DFT results

Formula  Space group  System  Functional  Remark  Result  experimental value
Cu3Nb2O8  P-1, No. 2  -  optPBE-vdW  not the ground state  density of states within about 0.4 eV of the Fermi level 0.359 states/eV per atom; spin polarisation near the Fermi level -15.93 %; largest spin moment on one atom 0.494 μB  ordered moment 0.69 μB (triclinic, polar helicoidal magnetic phase, powder, for Cu, 1.6 K)
Fe2PtNi  I4/mmm, No. 139  neutral platinum-site vacancy, 32-atom supercell  DFT-r2SCAN  -  density of states within about 0.4 eV of the Fermi level 0.631 states/eV per atom; spin polarisation near the Fermi level -60.17 %; largest spin moment on one atom 3.134 μB  -
YbAl2  Fd-3m  Ni substituting for Al, 1 in 16  BEEF-vdW  -  density of states within about 0.4 eV of the Fermi level 0.471 states/eV per atom  -
SrLa4Te5  I4/mmm, No. 139  neutral strontium self-interstitial, 30-atom supercell  DFT-PBEsol  -  density of states within about 0.4 eV of the Fermi level 0.642 states/eV per atom  -
RhNiAl  Fmmm  -  DFT-PBEsol  -  density of states within about 0.4 eV of the Fermi level 0.701 states/eV per atom  -
HgSbAs  P3m1, No. 156  antimony-site bismuth, 1/9 substitution  DFT-HSE06  doubtful: it relaxed to a cell whose proportions differ from the given one's by over 8%  density of states within about 0.4 eV of the Fermi level 0.220 states/eV per atom  -
RuIrNi2Al4  R-3m, No. 166  iridium-site indium, 1/4 substitution  DFT-r2SCAN  -  density of states within about 0.4 eV of the Fermi level 0.458 states/eV per atom  -
BaPd2Al5  Immm, No. 71  neutral hydrogen at an interstitial site, 32-atom supercell  DFT-PBEsol  -  density of states within about 0.4 eV of the Fermi level 0.318 states/eV per atom  -
Rh3CuAl2  P4/mmm  neutral Rh vacancy (8-fold site), 24-atom cell  DFT-HSE06  -  density of states within about 0.4 eV of the Fermi level 0.295 states/eV per atom  -
ZrS  P4/nmm  Li substituting for Zr, 6.25% Li  DFT-r2SCAN  -  density of states within about 0.4 eV of the Fermi level 0.514 states/eV per atom  -
Ca2Pd3Si  R-3m, No. 166  silicon-site germanium, 12.5% Ge doping  r2SCAN+SOC  -  density of states within about 0.4 eV of the Fermi level 0.340 states/eV per atom  -
TiNbCSn  P-3m1, No. 164  -  r2SCAN+SOC  -  density of states within about 0.4 eV of the Fermi level 0.486 states/eV per atom  -